Task: estimate the rVV10 result for SnIn4S7 in P-3m1.
Answer: G_VRH 18.12 GPa, VRH Young's modulus 47.65 GPa, elastic stiffness c11 93.56 GPa, elastic stiffness c12 45.96 GPa, elastic stiffness c13 23.61 GPa and elastic stiffness c33 46.76 GPa

Task: estimate the PBEsol result for Hg2Zn3S2Te3 in Imm2 (+2% uniaxial strain along [100], other dimensions held).
Answer: strain-induced change in total energy 2.811 meV per atom and σ (uniaxial, tension positive) 1.667 GPa

Q: What does HISS give for quaternary Heusler MnCoNiSn in F-43m?
A: The DOS within ~0.2 eV of EF is 0.170 states/eV per atom, the DOS spin polarization near EF is 34.46 % and the max. atomic spin moment ms is 4.254 μB.

Q: What does SG4 give for quartz-type germanium oxide (remark: without LO-TO splitting)?
A: The highest optical phonon frequency at Γ is 908 cm-1.
Experimentally, it has a highest zone-centre phonon of 960 cm⁻¹ (Raman).

Q: What does DD-r2SCANH give for ordered Sn₀.₅Ge₀.₅Se₂ in #5?
A: The theoretical band-gap energy is 2.4 eV.

Q: What does PBEsol give for BaRhZn2 in R3m (remark: without LO-TO splitting)?
A: The highest optical phonon frequency at Γ is 224 cm-1.

Q: What does PBEsol give for alpha-ThSi2-type lanthanum digermanide?
A: The volume per atom is 23 A^3/atom.

Q: What does HSE06 give for Ga2MoWO8F2 in P-4m2 (+1.6% uniaxial strain along [100])?
A: The theoretical direct gap Eg,dir is 4.885 eV, the strain-induced change in total energy is 1.868 meV per atom and the σ (uniaxial, tension positive) is 2.864 GPa.

Task: estimate the PBEsol result for KSbTe2 in R3m (remark: doubtful).
Answer: one-third of the trace of the high-frequency dielectric tensor 13.65, Tr(κL)/3 at 300 K 1.533 W/m·K, lattice thermal conductivity perpendicular to the c axis at 300 K 1.758 W/m·K, c-axis lattice thermal conductivity at 300 K 1.083 W/m·K, average lattice thermal conductivity of the isotopically pure crystal at 300 K 1.544 W/m·K and zero-frequency electronic refractive index (directional average) 3.695

Task: estimate the PBEsol result for chalcopyrite cadmium tin diphosphide (under +6.75% shear between [001] and [100]) (remark: without LO-TO splitting).
Answer: highest optical phonon frequency at Γ 341 cm-1

Q: What does HSE06 give for Sc6As3TeSe2 in C2/m?
A: The volume per atom is 21 A^3/atom.

Task: estimate the r²SCAN result for NiCu₂In₄ in #166.
Answer: crystal density 7.959 g/cm3, mean nearest-neighbour (NN) spacing 2.559 Å, unit-cell edge length a 4.225 Å, c 26.12 Å and ⟨d⟩ from the Cu site to its 8 NNs 2.686 Å

Q: What does HSE06 give for EuCa2Zn2 in Cmmm?
A: The theoretical band-gap energy is 0.0 eV.

Q: What does r²SCAN give for CdMg3O4 in R-3m?
A: The ε(0) is 12.

Task: estimate the HSE06 result for Ca₄N₂ClI in #187 (at a pressure of 8 GPa).
Answer: theoretical band-gap energy 3.2 eV

Q: What does r²SCAN give for Zn4GeSe5 in I4?
A: The minimum optical phonon frequency ω_min at the Γ point (imaginary modes negative) is 55.50 cm-1.

Task: estimate the AM05 result for YPt₅As in #123 (remark: doubtful: it includes the strain energy of another functional's geometry).
Answer: enthalpy of formation -0.7 eV/atom

Task: estimate the AFQMC result for zinc-blende GaAs in F-43m.
Answer: volume per atom 23 A^3/atom
When it is measured, the volume is 22.59 Å³/atom (diffraction).

Task: estimate the PBEsol result for GaAlNAs in P3m1 (at 6 GPa).
Answer: volume per atom 16 A^3/atom

Q: What does HSE06 give for ScPdZn in Cmcm (remark: doubtful: it includes the strain energy of another functional's geometry)?
A: The enthalpy of formation is -0.8 eV/atom.

Task: estimate the r²SCAN result for MoPAs in C2/m.
Answer: volume per atom 16 A^3/atom

Task: estimate the DD-RSH-CAM result for Mg₃Zn₃SnO₈ in #12.
Answer: theoretical direct gap Eg,dir 5.452 eV

Task: estimate the LDA result for GaAlS₃ in #161 (remark: without LO-TO splitting).
Answer: highest optical phonon frequency at Γ 402 cm-1

Q: What does r²SCAN give for In₃GaAlAs₅ in #8 (at the lattice parameters of In₃GaAlP₅)?
A: The theoretical band-gap energy is 1.2 eV.